Calculated properties

r2SCAN meta-GGA gives chalcopyrite MgSiAs2 (+0.8% isotropic strain within the (100) plane) an atomic volume of 24 Å³ per atom.
SevenNet-0 (machine-learned potential) gives Cr3Si (Fm-3m) (+0.8% uniaxial deformation along [001]) an atomic volume of 11 Å³ per atom. In experiments on unstrained Cr3Si (Pm-3n), the volume is 11.81 Å³/atom (diffraction).
r2SCAN meta-GGA gives CdCN2 (R-3m) an atomic volume of 13 Å³ per atom. In the lab, it shows a volume of 13.10 Å³/atom (diffraction).
r2SCAN+rVV10+SOC predicts that InLuTe2 (R3m) has an atomic volume of 32 Å³ per atom.
r2SCAN meta-GGA gives HfB (Cmcm) an atomic volume of 13 Å³ per atom.
DFT (PBEsol) gives HfAs2 (P4/nmm) an atomic volume of 18 Å³ per atom.
PET-OMAD-S+D3(BJ) (machine-learned potential) gives MoW3S4Te4 (P3m1) (-2% isotropic strain within the (0001) plane) an atomic volume of 19 Å³ per atom.
MACE-MPA-0 (machine-learned potential) gives Al3CuAs2Se2 (P-4m2) an atomic volume of 23 Å³ per atom.